Calculated properties

rVV10 run on TaZr2S5Se in P3m1 finished: DOS within ~0.2 eV of EF = 0.436 states/eV per atom, isotropic shear modulus μ (Hill approximation) = 21.45 GPa, Hill-averaged Young's modulus = 55.47 GPa, c11 = 142.9 GPa, c12 = 54.27 GPa, c13 = 11.10 GPa
PET-MAD-S 1.6 (machine-learned potential) run on Cs2HgIBr3 in Immm finished: volume per atom = 43 Å³/atom
MACE-MPA-0 (machine-learned potential) run on InAlGaAs2Sb in Cm finished: volume per atom = 28 Å³/atom
HSE06+D3 run on Hg3As2BrCl in P1 finished: computed energy gap = 1.4 eV
r²SCAN+rVV10 run on Ti3S2Se3Te in P3m1, under +3.6% shear between [11-20] and [1-100] (remark: without LO-TO splitting) finished: ω_max(Γ) = 357 cm⁻¹
PBEsol run on In4BSb5 in Imm2, -0.5% isotropic strain within the (001) plane finished: DOS within ~0.2 eV of EF = 0.062 states/eV per atom, strain energy Es = 0.346 meV/atom, mean in-plane stress (negative in compression) = -0.352 GPa
WC run on L10 NiFe in P4/mmm, +3% uniaxial strain along [100], other dimensions held finished: DOS within ~0.2 eV of EF = 0.686 states/eV per atom, average vF = 4.262 10⁵ m/s, spin polarization P close to the Fermi level = -49.50 %, largest atomic spin magnetic moment = 2.674 Bohr magnetons [measured: unstrained NiFe (alloy, Fm-3m): ordered moment = 2.6 μB (for Fe, neutron diffuse scattering)]
PBEsol run on zinc-blende CdTe in F-43m, at 4 GPa finished: computed energy gap = 0.9 eV [measured: CdTe (F-43m) at ambient pressure: band gap = 1.45 eV (298 K)]
vdW-DF3-opt2 run on PbCdSTe in P3m1 finished: me* = 0.37 m_0
r²SCAN+rVV10 run on VGeW in I4mm finished: DOS within ~0.2 eV of EF = 0.920 states/eV per atom, average vF = 3.662 10⁵ m/s
PBEsol+D3(BJ) run on CsRbNaAlH6 in F-43m finished: average high-frequency dielectric constant = 3.669, mean long-wavelength refractive index = 1.915, birefringence (ne − no) = 0.000
PBEsol run on L11-ordered AuCu finished: ρ0λ within the basal plane = 7.580 10⁻¹⁶ Ω m², ρ0λ along c = 8.200 10⁻¹⁶ Ω m²
vdW-DF-cx run on VZr3Ti2N6 in P-3m1 finished: DOS within ~0.4 eV of EF = 0.487 states/eV per atom
HSE06 run on TaNi2 in Fd-3m finished: enthalpy of formation = -0.1 eV/atom
PBEsol run on Ag2InSnSb2 in R3m finished: computed energy gap = 0.0 eV
LDA run on AgGa2Ge in P4/mmm finished: DOS within ~0.2 eV of EF = 0.361 states/eV per atom
r²SCAN run on Sc2Sn in P63/mmc, lattice fixed to that of Ti2Sn finished: DOS within ~0.2 eV of EF = 1.190 states/eV per atom, orientationally averaged unscreened plasma frequency = 3.860 eV, ab-plane unscreened plasma frequency = 2.738 eV, Drude plasma energy ħω_p along the c axis = 5.451 eV, direction-averaged ρλ = 10.36 10⁻¹⁶ Ω m², ρ0λ within the basal plane = 18.79 10⁻¹⁶ Ω m²
LDA run on SiGe in P3m1, at 6 GPa (remark: without LO-TO splitting) finished: ω_max(Γ) = 442 cm⁻¹ [measured: Si0.5Ge0.5 (diamond-type random alloy, Fd-3m): highest zone-centre phonon = 490 cm⁻¹ (film, 300 K, Raman scattering)]
PBEsol run on SrFeGe in P4/nmm (remark: not the ground state; without LO-TO splitting) finished: ω_max(Γ) = 269 cm⁻¹
r²SCAN run on AlB4N5 in R3m finished: enthalpy of formation = -1.1 eV/atom
r²SCAN-L run on ReAlGe in P4/nmm, lattice fixed to that of ReAlSi finished: computed minimum direct band gap = 0.970 eV
r²SCAN run on BiTaS4 in I41/a (remark: without LO-TO splitting) finished: ω_max(Γ) = 433 cm⁻¹
r²SCAN run on BeZn4SSe4 in R3m finished: me* = 0.16 m_0
r²SCAN+rVV10 run on Ge3S2Se3Te in P3m1 finished: DOS within ~0.2 eV of EF = 0.307 states/eV per atom
HSE06 run on PbBiO2F in P21/m, uniaxial strain ∥ [001]: +0.75% finished: computed energy gap = 3.3 eV
PET-OMat-S (machine-learned potential) run on Mg2CdO3 in P4/nmm finished: volume per atom = 11 Å³/atom
PBEsol run on TiTaGaC in P-3m1, lattice fixed to that of HfTaGaC finished: lowest ω_opt(Γ) (< 0 if imaginary) = 67.01 cm⁻¹
PET-MAD-S 1.6 (machine-learned potential) run on zinc germanium nitride in R3m finished: incompressibility = 160 GPa
r²SCAN run on Y2TeSeH2 in P-6m2 finished: enthalpy of formation = -1.5 eV/atom
HSE06 run on zinc-blende boron phosphide, uniaxial strain ∥ [001]: -2.4% finished: lowest ω_opt(Γ) (< 0 if imaginary) = 853.6 cm⁻¹
r²SCAN+D3(BJ) run on dehydroxylated pyrophyllite (Al2Si4O11), +2.25% isotropic strain within the (001) plane finished: unit cell dimension a = 5.297 Å, unit-cell parameter b = 5.303 Å, unit-cell parameter c = 9.317 Å, crystallographic density Dx = 2.512 g/cm^3, average distance from each atom to its closest neighbor = 1.641 Å, shortest O–X distance (X in the first shell) = 1.624 Å [measured: Al2Si4O11 (P-1): a = 5.191 Å (powder X-ray diffraction, on the paper's own axes)]
PET-OMat-S (machine-learned potential) run on CsRb2Bi3Te2SSe3 in Cm finished: enthalpy of formation = -0.7 eV/atom